First-principles data

TiMg6O8 in Fm-3m, no. 225, [001] axis strained uniaxially by +1%; DFT (PBEsol); cell volume per atom 10.1 Å^3/atom
Al4Cu2MoNb in C2, no. 5; BEEF-vdW; cell volume per atom 15.0 Å^3/atom
ordered HfTe0.25Se0.75 in C2, no. 5; DFT (PBEsol); cell volume per atom 19.9 Å^3/atom
phi-In2Ag in I4/mcm, no. 140, [001] axis strained uniaxially by +1.5%; HSE06 hybrid DFT; cell volume per atom 22.7 Å^3/atom; vs measured: unstrained In2Ag (I4/mcm): volume = 22.17 Å³/atom (diffraction)
GeTiS2Te2 in P-3m1, no. 164; r2SCAN+rVV10; cell volume per atom 23.2 Å^3/atom
Co3Ni in P4/mmm; r2SCAN meta-GGA; cell volume per atom 10.7 Å^3/atom
gamma′-AlNi3; PET-OMat-S (machine-learned potential); cell volume per atom 11.2 Å^3/atom
Sn2GePb5 in Imm2; DFT (PBEsol); cell volume per atom 37.1 Å^3/atom
rutile-type ZnF2; DFT (PBEsol); cell volume per atom 11.6 Å^3/atom; vs measured: volume = 11.56 Å³/atom (293 K, diffraction)
Cu3AgMo2Ni2 in P4mm, no. 99; r2SCAN meta-GGA; cell volume per atom 13.0 Å^3/atom
AgRh8 in I4/mmm, no. 139; r2SCAN meta-GGA; cell volume per atom 14.4 Å^3/atom
ordered Mg0.25Cd0.25Hg0.5Se in R3m, no. 160, ordering with R3m symmetry, 20% of pairs unlike; DFT (PBEsol); cell volume per atom 28.1 Å^3/atom